Simulation summary

cubic Rb2Se
functional: r²SCAN
calculated bandgap energy: 2.16 eV

TaWS4 (space group Cm)
functional: r²SCAN+rVV10
calculated bandgap energy: 0.00 eV

β-Lu2Si2O7
functional: r²SCAN
calculated bandgap energy: 5.44 eV
experimental value: optical gap 7.15 eV (10 K, exciton peak in synchrotron VUV luminescence excitation)

CaCd2P2 (space group P-3m1), (11-20) surface, 8.6 Å film
functional: PBE0@PBE
calculated bandgap energy: 1.98 eV
experimental value: bulk CaCd2P2 (P-3m1): band gap 1.58 eV (powder, photoluminescence)

LuTaO4 (space group P2/c)
functional: r²SCAN
calculated bandgap energy: 4.80 eV

Bi2SSe2 (space group R-3m)
functional: HSE06@PBE
calculated bandgap energy: 0.50 eV

BiSeI (space group Pnma)
functional: HSE
calculated bandgap energy: 2.12 eV
experimental value: band gap 1.29 eV (powder, diffuse reflectance)

Ge3C(11-20) surface (space group P3m1), film thickness 7.2 Å
functional: GGA-PBEsol
remark: doubtful: the gap is so narrow that the bands may be crossed or inverted
calculated bandgap energy: 0.08 eV

Sn2Ge2Se3Te (space group Pm)
functional: HSE
calculated bandgap energy: 0.79 eV

CdBrCl (space group Pmm2)
functional: GGA-PBE
calculated bandgap energy: 2.44 eV

NaLiGa2Te4(100) surface (space group I-4), film thickness 10.1 Å
functional: HSE06@PBE
calculated bandgap energy: 2.33 eV

β-Sn(110) surface, film thickness 8.2 Å
functional: GGA-PBE
calculated bandgap energy: 0.00 eV
experimental value: bulk Sn (I41/amd): band gap 0 eV (a metal, no gap)

C4Si (space group R-3m), (10-11) surface, 4.8 Å film
functional: HSE
calculated bandgap energy: 0.00 eV

NaGe2N3 (space group Cmc2_1)
functional: HSE06@PBE
calculated bandgap energy: 3.60 eV

In2GaAs2Sc3N8 (space group Pm)
functional: HSE
calculated bandgap energy: 0.97 eV

InAlAsSb(11-20) surface (space group R3m), film thickness 3.9 Å
functional: GGA-PBEsol
calculated bandgap energy: 0.94 eV

GaAl2SbAs2(100) surface (space group I-4m2), film thickness 8.4 Å
functional: RPBE
calculated bandgap energy: 0.88 eV

Ta2TiC3(001) surface (space group Immm), film thickness 18.7 Å
functional: DFT-LDA
calculated bandgap energy: 0.00 eV

quartz (SiO2) (space group P3_221)
functional: WC
calculated bandgap energy: 5.82 eV
experimental value: band gap 9.0 eV (quartz, approximate)

tetradymite-type Sb2SeTe2 (space group R-3m), sheet, 1 layer
functional: r²SCAN+D4
calculated bandgap energy: 0.88 eV
experimental value: bulk Sb2SeTe2 (R-3m): band gap 0.34 eV (296 K, optical transmission)

HfO2 (space group P42/nmc), (100) surface, 3.6 Å film
functional: GGA-PBE
calculated bandgap energy: 3.96 eV
experimental value: bulk HfO2 (phase not stated): band gap 5.9 eV

HfMoCN (space group P3m1), (11-20) surface, 5.9 Å film
functional: GGA-PBE
calculated bandgap energy: 0.00 eV

CdZnSe2 (space group P3m1)
functional: HSE06@PBE
calculated bandgap energy: 1.75 eV
experimental value: CdZnSe2 (alloy, F-43m): band gap 2.1 eV (experimental value quoted from Adachi's 2009 compilation)

SrCH2O3Cl (space group C2/m)
functional: HSE06@PBE
calculated bandgap energy: 5.34 eV